PBE+D3(BJ) run on epsilon-gallium monotelluride finished: average volume per atom = 29.8 Å3/atom [experiment: GaTe (C2/m): volume = 29.94 Å³/atom (diffraction)]
PBEsol run on HfTi2VO8 (P2, No. 3), (010) in-plane biaxial strain of +1.6% finished: average volume per atom = 10.7 Å3/atom
PBEsol run on Co2ZrSi2 (I4/mmm, No. 139), (001) in-plane biaxial strain of -2% finished: average volume per atom = 12.9 Å3/atom
optB86b-vdW run on SnBiSbTe4 (R3m, No. 160) finished: average volume per atom = 33.2 Å3/atom
rigid-ion Morse (force field) run on ordered Sr0.5Ca0.5ZrO3 (P4/mmm, No. 123) finished: average volume per atom = 14.2 Å3/atom
MS2 run on Zr2NS (P4/mmm, No. 123) finished: average volume per atom = 14.9 Å3/atom
rev-vdW-DF2 run on W2O5 (Cmmm), +0.5% biaxial strain in the (001) plane finished: average volume per atom = 13.2 Å3/atom
PBEsol run on sphalerite-type cadmium(II) selenide finished: average volume per atom = 28.2 Å3/atom [experiment: CdSe (P63mc): volume = 28.05 Å³/atom (diffraction)]
PBE+D3(BJ) run on Zr2Sn2S7Se (P3m1), at 0.5 GPa finished: average volume per atom = 22.3 Å3/atom
PET-OMAD-S (machine-learned potential) run on CaCu5 (P6/mmm, No. 191), (0001) in-plane biaxial strain of +0.5% finished: average volume per atom = 14.6 Å3/atom
PBEsol run on W3Ge2Si4 (I4/mmm, No. 139), (001) in-plane biaxial strain of +2.25% finished: average volume per atom = 14.4 Å3/atom
PBEsol run on ordered CuIn0.75Al0.25O2 (C2/m, No. 12) finished: average volume per atom = 12.7 Å3/atom
PBEsol run on ordered CaTi0.5Zr0.5O3 (P4/mmm, No. 123), at a pressure of 8 GPa finished: average volume per atom = 12.1 Å3/atom
PBE run on L10 AuCu (P4/mmm, No. 123) finished: average volume per atom = 15.0 Å3/atom [experiment: volume = 14.39 Å³/atom (diffraction)]
PBE run on ThCr2Si2-type barium iron arsenide, -1.6% uniaxial strain parallel to [001] finished: average volume per atom = 20.1 Å3/atom [experiment: unstrained BaFe2As2 (I4/mmm): volume = 20.43 Å³/atom (293 K, diffraction)]
LDA run on A-type Y2O3 (P-3m1) finished: average volume per atom = 12.9 Å3/atom [experiment: Y2O3 (Ia-3): volume = 14.87 Å³/atom (diffraction)]
PBE run on TiW (Pm-3m), -1.2% uniaxial strain along [111] finished: average volume per atom = 16.0 Å3/atom
r2SCAN run on InBSb2 (R3m, No. 160) finished: average volume per atom = 26.3 Å3/atom
PBEsol run on Ti4W3IrSi8 (Pm, No. 6), at a pressure of 12 GPa finished: average volume per atom = 13.3 Å3/atom
PET-MAD-S 1.6 (machine-learned potential) run on PtNi3Si4 (R3, No. 146), +1.6% uniaxial strain parallel to [0001] finished: average volume per atom = 12.1 Å3/atom
r2SCAN run on Sr2AlTaO6 (strontium aluminum tantalate) (P4/mmm, No. 123), (110) in-plane biaxial strain of +1.5% finished: average volume per atom = 12.3 Å3/atom
LDA run on In2AlB3N6 (P3m1, No. 156) finished: average volume per atom = 10.6 Å3/atom
PBEsol run on Cs2MnTe2 (Ibam, No. 72) finished: average volume per atom = 42.2 Å3/atom [experiment: volume = 43.20 Å³/atom (diffraction)]
PBE run on Au (gold) (Im-3m, No. 229) finished: average volume per atom = 18.3 Å3/atom [experiment: Au (Fm-3m): volume = 16.88 Å³/atom (293 K, diffraction)]